Simulation summary

Task: estimate the r2SCAN result for Nb2C (P-3m1) (+3.6% shear strain between [1-100] and [11-20]).
Answer: average distance from each atom to its closest neighbor 2.173 angstrom, minimum first-shell coordination distance d$_{min}$ of Nb 2.173 angstrom and longest center-to-vertex distance in the Nb coordination polyhedron 2.223 angstrom

Q: What does PBEsol give for ScPtAu$_7$ (Imm2, no. 44)?
A: The bulk elastic modulus is 171 GPa.

Q: What does HSE06 give for Zn3SnHg2S6 (P1) (-1.2% uniaxial strain along [100])?
A: The computed minimum direct band gap is 1.953 eV, the strain energy per atom is 0.473 meV/atom and the uniaxial stress σ (positive in tension) is -0.529 GPa.

Q: What does r²SCANh give for IrSbTe (P213) (+2% biaxial strain in the (111) plane)?
A: The computed band-gap energy is 1.32 eV.

Task: estimate the LDA result for In$_3$Se$_2$S (P3m1, no. 156) (at 3 GPa).
Answer: computed band-gap energy 0.35 eV

Q: What does PET-OMat-S (machine-learned potential) give for NaTlIn$_2$ICl$_3$ (Pm, no. 6)?
A: The volume per atom is 33.3 Å³ per atom.

Task: estimate the PBEsol result for CoSi (P2$_1$3, no. 198) (on the lattice of VSi).
Answer: Hill shear modulus 52.25 GPa, E$_{VRH}$ 92.86 GPa, elastic stiffness c11 69.05 GPa, elastic stiffness c12 3.45 GPa, elastic stiffness c44 71.38 GPa and ν (Hill average) -0.111
When unstrained CoSi (P213) is measured, the C11 is 345.3 GPa (single crystal, 300 K), the C12 is 131.3 GPa (single crystal, 300 K) and the C44 is 118.5 GPa (single crystal, 6.5 K, sound velocities).

Task: estimate the r2SCAN result for NbWMoS6 (P3m1) (+3% uniaxial strain along [11-20], other dimensions held).
Answer: density of states within about 0.2 eV of the Fermi energy 0.301 states/eV per atom

Task: estimate the LAK result for TiTaRu$_2$Si$_4$ (P4mm, no. 99) (remark: doubtful: it includes the strain energy of another functional's geometry).
Answer: formation energy -0.31 eV/atom

Task: estimate the SevenNet-l3i5 (machine-learned potential) result for CoPt$_2$Pd$_2$ (I4/mmm, no. 139) (remark: without LO-TO splitting).
Answer: highest optical phonon frequency at Γ 245 cm^-1

Q: What does PET-MAD-S 1.6+D3(BJ) (machine-learned potential) give for AlGaNb$_2$O$_8$ (Cm, no. 8) (+0.5% uniaxial strain along [001])?
A: The strain energy per atom is 0.201 meV/atom and the uniaxial stress σ (positive in tension) is 1.085 GPa.

Task: estimate the PBEsol result for CoPdNi$_4$ (C2/m, no. 12) (+1.5% uniaxial strain along [100]).
Answer: density of states within about 0.2 eV of the Fermi energy 1.365 states/eV per atom, electron spin polarization in an energy window around E$_F$ -76.63 %, highest spin magnetic moment among all atomic sites 1.837 μ_B, strain energy per atom 1.294 meV/atom and uniaxial stress σ (positive in tension) 2.624 GPa

Q: What does HSE06 give for PbB2SnO6 (R-3)?
A: The formation energy is -2.06 eV/atom.

Task: estimate the BEEF-vdW result for TiPd$_2$Au$_4$ (C2/m, no. 12).
Answer: volume per atom 17.2 Å³ per atom

Task: estimate the MACE-MPA-0 (machine-learned potential) result for V$_3$N (P6$_3$22, no. 182).
Answer: formation energy -0.68 eV/atom

Q: What does HSE06 give for Cs$_5$AuO$_2$Te (P4/mmm, no. 123) (-1.5% uniaxial strain along [001])?
A: The unit-cell edge length a is 6.031 angstrom, the lattice parameter c is 9.702 angstrom, the theoretical density is 4.805 g/cc, the average distance from each atom to its closest neighbor is 2.770 angstrom, the minimum first-shell coordination distance d$_{min}$ of Te is 3.973 angstrom and the longest center-to-vertex distance in the Te coordination polyhedron is 4.264 angstrom.

Task: estimate the PBEsol result for Ir$_{12}$Co$_2$Ni (I4/m, no. 87) (+1.6% biaxial strain in the (001) plane).
Answer: volume per atom 13.6 Å³ per atom

Q: What does r2SCAN give for Ti$_3$NiS$_6$ (R-3, no. 148)?
A: The unit-cell edge length a is 5.884 angstrom, the lattice parameter c is 16.93 angstrom, the theoretical density is 3.874 g/cc, the average distance from each atom to its closest neighbor is 2.388 angstrom, the minimum first-shell coordination distance d$_{min}$ of S is 2.376 angstrom and the longest center-to-vertex distance in the S coordination polyhedron is 2.455 angstrom.
Measurements on Ti3NiS6 (R-3) find a = 5.88, c = 16.98 Å (diffraction).

Q: What does PBEsol give for Sn$_5$HgSe$_6$ (C2/m, no. 12)?
A: The volume per atom is 25.7 Å³ per atom.

Task: estimate the WC result for AuSnBi (P3m1, no. 156).
Answer: density of states within about 0.2 eV of the Fermi energy 0.460 states/eV per atom and average electron speed at the Fermi level 10.96 10⁵ m/s

Q: What does LDA give for CdGaBiTe (R3m, no. 160) (remark: doubtful: it includes the strain energy of another functional's geometry)?
A: The formation energy is -0.13 eV/atom.

Task: estimate the PET-OMat-S (machine-learned potential) result for HgMoO4 (P2/c).
Answer: lowest zone-centre optic mode frequency (negative when imaginary) 55.48 cm^-1

Q: What does SG4 give for Rb$_2$BaSiSe$_4$ (I-42m, no. 121) (remark: without LO-TO splitting)?
A: The highest optical phonon frequency at Γ is 401 cm^-1.

Q: What does HSEsol give for Rh$_5$Ni (Cmmm, no. 65) (on the lattice of Rh5Pt)?
A: The computed band-gap energy is 0.00 eV.